NaMnH3 (Pm-3m), -1.5% biaxial strain in the (111) plane
functional: GGA-PBE
remark: not the ground state
largest spin moment on one atom: 3.655 μB

MnZrO3 (R-3)
functional: r²SCAN
largest spin moment on one atom: 4.500 μB

MgCo2O3 (Imm2)
functional: rSCAN
remark: not the ground state
largest spin moment on one atom: 2.443 μB

rhombohedral BiFeO3, uniaxially strained by +3% along [0001]
functional: LDA+U
remark: not the ground state
largest spin moment on one atom: 4.115 μB
expt.: unstrained BiFeO3 (R3c): ordered moment = 3.8 μB (for Fe, approximate)

Mn5O8 (C2/m), (001) plane strained biaxially by +2%
functional: GGA-PBEsol
remark: doubtful: this method may have relaxed the cell to another structure than the given one
largest spin moment on one atom: 4.007 μB
energy relative to the unstrained cell: 5.063 meV/atom
mean in-plane stress, positive in tension: 4.303 GPa
expt.: Mn5O8 (C2/m): ordered moment = 3.8 μB (for Mn, give or take 0.2, the largest of three sites, at 9 K, by neutron diffraction, on a powder)

Ba2CoMoO6 (Fm-3m), under 10 GPa pressure
functional: HSE03
largest spin moment on one atom: 2.725 μB
expt.: Ba2CoMoO6 (Fm-3m) at ambient pressure: ordered moment = 2 μB (for Co, 4 K, neutron diffraction)

CsNi4F13 (I-4)
functional: r²SCAN
largest spin moment on one atom: 2.100 μB

CrSBr, sheet, -2.4% uniaxial strain in its plane, at right angles to a shortest lattice vector
functional: GGA-PBE
largest spin moment on one atom: 2.909 μB
energy relative to the unstrained cell: 5.783 meV/atom
uniaxial stress, positive in tension: -2.769 N/m

Ag2Ni5Ge4O14 (P-1)
functional: PBE+U
largest spin moment on one atom: 1.800 μB

EuLaNiGa7 (P4mm)
functional: PBE+U
largest spin moment on one atom: 6.720 μB

goethite (HFeO2) (Pnma)
functional: GGA-PBE
largest spin moment on one atom: 3.398 μB
expt.: ordered moment = 3.8 μB (powder, for Fe, quoted from Bocquet and Kennedy)

MnTiO2Br2 (Pmm2), under uniaxial strain of +2% in the [100] direction, other dimensions fixed
functional: LDA
largest spin moment on one atom: 4.575 μB
energy relative to the unstrained cell: 3.268 meV/atom
uniaxial stress, positive in tension: 2.941 GPa